- L21 ScCu2Al: PBEsol room-temperature resistivity 14.1 uOhm cm
- BaAg2GeSi [I4mm]: r2SCAN room-temperature resistivity 17.7 uOhm cm
- La1 Ru2 Si2 [I4/mmm, tetragonal]: PBEsol room-temperature resistivity 15.2 uOhm cm
- V4AlGeC2 [P-6m2]: r2SCAN room-temperature resistivity 17.9 uOhm cm
- Hf1 Ru2 Ti1 [P4/mmm, tetragonal]: r2SCAN room-temperature resistivity 5.4 uOhm cm
- Y2IrH2 [I4/mmm]: PBEsol room-temperature resistivity 8.9 uOhm cm
- LaMgNi3Cu [R3m]: PBEsol room-temperature resistivity 27.0 uOhm cm
- Ga1 Ni1 Sb1 [F-43m, cubic]: r2SCAN room-temperature resistivity 11.3 uOhm cm
- Ni1 Pt2 Zr1 [I4/mmm, tetragonal]: PBEsol room-temperature resistivity 14.7 uOhm cm
- TiCuSiAs [P4/nmm]: PBEsol room-temperature resistivity 27.6 uOhm cm
- B4 Li5 V1 [R-3m, rhombohedral]: r2SCAN room-temperature resistivity 11.6 uOhm cm
- rock-salt ScS [Fm-3m]: r2SCAN room-temperature resistivity 33.0 uOhm cm; vs measured: resistivity 20 μΩ cm (300 K)